Simulation summary

* orthorhombic InB₃N₄ (Imm2, #44), at 3 GPa: PBE0@PBE theoretical smallest direct gap 3.081 eV
* orthorhombic ordered GeS₀.₇₅Se₀.₂₅ (Cmmm, #65): PET-OMat-S (machine-learned potential) (remark: without LO-TO splitting) top optical phonon 208 cm-1
* tetragonal lanthanum rhodium indium antimonide LaRh₂InSb (I4mm, #107): MACE-MPA-0 (machine-learned potential) elastic constant C44 22.50 GPa, Poisson's ratio (Hill average) 0.370, longitudinal speed of sound in a polycrystal 3.512 km/s, transverse speed of sound in a polycrystal 1.596 km/s, elastic Debye temperature 189.4 K
* tetragonal lead zinc telluride PbZnTe₂ (I4/mcm, #140), at 2 GPa: PBE change in volume -4.392 %
* MoW2Se9 (Cmmm): PBEsol lowest optical phonon at the zone centre (negative if imaginary) -98.14 cm⁻¹
* cubic cesium silver bismuth chloride Cs₂AgBiCl₆ (Fm-3m, #225), at 4 GPa: r²SCAN+rVV10+SOC volume 28 Å³/atom; vs expt.: Cs2AgBiCl6 (Fm-3m) at ambient pressure: volume = 31.43 Å³/atom (293 K, diffraction)
* orthorhombic B₃PAs₂ (Imm2, #44), +0.8% biaxial strain in the (100) plane: GFN1-xTB (tight binding) volume 13 Å³/atom
* trigonal intermetallic AgInAu₂Sn (P3m1, #156), +2.4% biaxial strain in the (10-10) plane, other dimensions held: PBE (remark: doubtful) energy relative to the unstrained cell 9.209 meV/atom
* monoclinic La₂SO₆ (C2/c, #15): PBE lattice constant a 14.47 Å, lattice constant b 4.316 Å, lattice constant c 8.447 Å, density 5.349 g/cm³, mean distance to the nearest neighbour 1.891 Å, β of the conventional cell 107.1 °; vs expt.: a = 14.349, b = 4.285, c = 8.386 Å (powder, neutron and X-ray diffraction, on the paper's own axes), density = 5.58 g/cm³ (X-ray density)
* tetragonal chromium titanium nitride CrTiN₂ (P4/mmm, #123): PBEsol net moment 0.6 μB/atom
* monoclinic iron nickel boride FeNiB₂ (P2₁/m, #11), +1.5% uniaxial strain along [100], other dimensions held: PBEsol mean distance to the nearest neighbour 1.950 Å, shortest distance from Fe to its first shell of neighbours 2.079 Å, longest distance from Fe to its first shell of neighbours 2.167 Å
* high quartz (SiO₂), +3% uniaxial strain along [0001]: PBE+D3(BJ) (remark: doubtful) hole mass (harmonic mean over directions) 2.164 m_e
* monoclinic hafnium tin nitride Hf₅SnN₆ (C2/m, #12): PW91+SOC density of states within about 0.4 eV of the Fermi level 0.291 states/eV per atom
* hexagonal AlB₃As₄ (P-6m2, #187): PBE+D3(BJ) density 3.748 g/cm³, mean distance to the nearest neighbour 2.076 Å, lattice constant a 3.595 Å, lattice constant c 14.21 Å, mean distance from the As site to its 3 nearest neighbours 2.076 Å
* wurtzite BAs, -2.4% biaxial strain in the (0001) plane: GFN1-xTB (tight binding) volume 13 Å³/atom; vs expt.: unstrained BAs (F-43m): volume = 13.63 Å³/atom (diffraction)
* cubic perovskite PbVO₃: HSE06 net moment 0.2 μB/atom
* tetragonal barium hafnium lead oxide Ba₂HfPbO₆ (P4/mmm, #123): PBEsol mean electron mass 0.19 m_e
* rhombohedral SnSb₂O₆ (R3, #146): PBE+D3(BJ) energy of formation -1.3 eV/atom
* MgIn2Se4 (Fd-3m): PET-OMat-S (machine-learned potential) energy of formation -0.7 eV/atom
* orthorhombic hafnium tin oxide HfSnO₄ (Cmmm, #65): LDA theoretical smallest direct gap 2.474 eV
* BiSbS3, sheet: PBE0@PBE theoretical smallest direct gap 2.330 eV
* cubic vanadium nickel silicide VNiSi (F-43m, #216): PET-OMat-S (machine-learned potential) bulk modulus 158 GPa
* CaMgCuS3 (P-6): PBE lattice constant a 6.327 Å, lattice constant c 3.638 Å, density 2.951 g/cm³, mean distance to the nearest neighbour 2.397 Å
* orthorhombic ordered Sn₀.₅Ge₀.₅Se (Pmc2₁, #26), -1.5% uniaxial strain along [100]: rVV10 volume 27 Å³/atom
* monoclinic rubidium potassium manganese oxide Rb₂K₂Mn₂O₅ (P2₁/c, #14): PBE+U largest spin moment on one atom 3.980 μB
* monoclinic iron cobalt telluride FeCo₂Te₄ (C2/m, #12): MACE-MPA-0 (machine-learned potential) volume 20 Å³/atom
* tetragonal SiC (I-4m2, #119): PBE (remark: doubtful: it includes the strain energy of another functional's geometry) energy of formation 0.4 eV/atom; vs expt.: SiC (F-43m): formation enthalpy = -73.1 kJ/mol (give or take 0.033, at 298 K)
* orthorhombic manganese nickel fluoride MnNiF₄ (Cmmm, #65): PBEsol largest spin moment on one atom 4.423 μB
* hexagonal RbMgF₃, +1.2% biaxial strain in the (0001) plane: PBEsol strain normal to the (0001) plane -0.646 %
* orthorhombic W₃MoSe₄Te₄ (Pmm2, #25), +1.5% biaxial strain in the (010) plane: PBE+D3(BJ) hole mass (harmonic mean over directions) 1.045 m_e, energy relative to the unstrained cell 5.423 meV/atom, mean in-plane stress, positive in tension 2.614 GPa
* monoclinic In₃NPAs (Cm, #8), +0.8% uniaxial strain along [001]: PET-OMAD-S (machine-learned potential) energy relative to the unstrained cell 0.227 meV/atom, uniaxial stress, positive in tension 0.416 GPa
* orthorhombic cobalt germanide CoGe₂ (Cmce, #64), at 8 GPa: PET-OMAD-S (machine-learned potential) volume 13 Å³/atom